First-principles data

Crystal & Symmetry & System & Theory & Remark & Result & observed \\
\hline
tetragonal LaMnZn$_2$ & P4/mmm, No. 123 & - & RPBE & - & mean density of states in a window of roughly ±0.2 eV centred on E$_F$ 0.760 states/eV per atom; mean Fermi speed 3.809 10⁵ m/s; spin polarisation of the electronic states near the Fermi level -12.94 %; maximum spin magnetic moment on a single atom 3.397 μB & - \\
rutile CoF$_2$ & - & - & PET-OMat-S (machine-learned potential) & - & V/N 12.1 Å3/atom & volume = 11.69 Å³/atom (diffraction) \\
rhombohedral AlGaMgO$_4$ & R3m, No. 160 & - & PBEsol & - & crystallographic density D$_x$ 4.246 g/cm^3; average nearest-neighbor distance 1.928 angstrom; cell length a 3.146 angstrom; unit-cell parameter c 25.32 angstrom; average nearest-neighbor distance at the 6-coordinate Al site 2.031 angstrom & - \\
rhombohedral Al$_2$PAs & R3m, No. 160 & - & PBE+D3(BJ) & - & direction-averaged hole mass m$_h$ (harmonic mean) 0.283 mₑ & - \\
cubic AlV$_2$O$_4$ & - & starting from the Fd-3m phase & MACE-MPA-0 (machine-learned potential) & - & V/N 10.7 Å3/atom & volume = 9.82 Å³/atom (diffraction) \\
cubic AlIn$_3$P$_4$ & P$\bar{4}$3m, No. 215 & uniaxial ε_[110] = +2%, ε$_⊥$ = 0 & GW (G0W0 from PBEsol) & - & calculated minimum vertical band gap 1.605 eV & AlIn3P4 (alloy, P63mc): band gap = 2.05 eV (nanostructure, 300 K, cathodoluminescence) \\
Hf2CN & C2 & +2.25% biaxial strain in the (001) plane & PET-OMAD-S (machine-learned potential) & - & energy difference ΔE with respect to the unstrained lattice 17.25 meV atom⁻¹; average in-plane stress (σ$_{xx}$ + σ$_{yy}$)/2 (tensile > 0) 10.21 GPa & - \\
WMoO6 & - & sheet & LDA & - & direction-averaged hole mass m$_h$ (harmonic mean) 1.163 mₑ & - \\
ZnCr2O4 & Fd-3m & +2.4% biaxial strain in the (001) plane & rigid-ion Morse (force field) & not the ground state & energy difference ΔE with respect to the unstrained lattice 8.810 meV atom⁻¹; average in-plane stress (σ$_{xx}$ + σ$_{yy}$)/2 (tensile > 0) 5.509 GPa & - \\
rhombohedral W$_3$Mo$_3$Co$_7$ & R3m, No. 160 & - & BLYP & - & mean density of states in a window of roughly ±0.4 eV centred on E$_F$ 1.097 states/eV per atom; spin polarisation of the electronic states near the Fermi level -3.22 %; maximum spin magnetic moment on a single atom 0.651 μB & - \\
monoclinic Cd$_5$Mg$_5$S$_2$Se$_8$ & Cm, No. 8 & - & PET-MAD-S 1.6 (machine-learned potential) & - & lowest optical phonon frequency at Γ (imaginary shown as negative) 28.05 cm⁻¹ & - \\
hexagonal CrPI & P$\bar{6}$m2, No. 187 & - & rev-vdW-DF2 & - & V/N 24.1 Å3/atom & - \\
Ta2O5 & Cm & - & MACE-MPA-0 (machine-learned potential) & - & V/N 13.2 Å3/atom & Ta2O5 (Pmmm): volume = 12.73 Å³/atom (diffraction) \\
trigonal SnSiC$_2$ & P3m1, No. 156 & uniaxial strain ∥ [1$\bar{1}$00]: +3% & PBEsol & - & cell length a 3.390 angstrom; unit-cell parameter c 16.35 angstrom; crystallographic density D$_x$ 5.329 g/cm^3; average nearest-neighbor distance 1.970 angstrom; d$_{min}$(Sn–first shell) 2.105 angstrom; longest center-to-vertex distance in the Sn coordination polyhedron 2.200 angstrom & - \\
NiRhCuAl & F-43m & - & MACE-MPA-0 (machine-learned potential) & - & V/N 12.7 Å3/atom & - \\
orthorhombic Ni$_2$GeO$_4$F$_2$ & Pnma, No. 62 & - & HSEsol & - & calculated band gap 2.07 eV & - \\
orthorhombic LiInS$_2$ & - & - & PBE & without LO-TO splitting & highest phonon wavenumber at q = 0 (without LO–TO splitting) 361 cm⁻¹ & highest zone-centre phonon = 400 cm⁻¹ (at room temperature, by infrared reflectivity, on a single crystal) \\
rhombohedral GeBiSbS$_4$ & R3m, No. 160 & - & rVV10 & - & ΔH$_f$ -0.39 eV/atom & - \\
β-GaAlO$_3$ & - & - & HSE06@PBE & - & calculated minimum vertical band gap 5.375 eV & GaAlO3 (alloy, R-3c): band gap = 6.45 eV (film, XPS energy-loss onset) \\
tetragonal MgCr$_2$O$_4$ & I4$_1$/amd, No. 141 & +3% biaxial (001) strain at constant perpendicular cell length & r2SCAN & - & effective mass of electrons 0.90 mₑ & - \\
monoclinic BaSrCoO$_3$ & C2/c, No. 15 & - & PBE+U & - & maximum spin magnetic moment on a single atom 2.560 μB & - \\
monoclinic TaVS$_5$ & P2/m, No. 10 & at a pressure of 6 GPa & r2SCAN+rVV10 & - & calculated band gap 0.00 eV & - \\
ZrSe$_2$ & - & 2D slab, same cell size and shape as PtSe$_2$ & revPBE & - & calculated minimum vertical band gap 1.132 eV & - \\
rhombohedral V$_2$N & R$\bar{3}$m, No. 166 & - & PBEsol & - & crystallographic density D$_x$ 6.220 g/cm^3; average nearest-neighbor distance 1.974 angstrom; cell length a 2.826 angstrom; unit-cell parameter c 13.42 angstrom; average nearest-neighbor distance at the 3-coordinate V site 1.974 angstrom & V2N (P-31m): density = 5.99 g/cm³ \\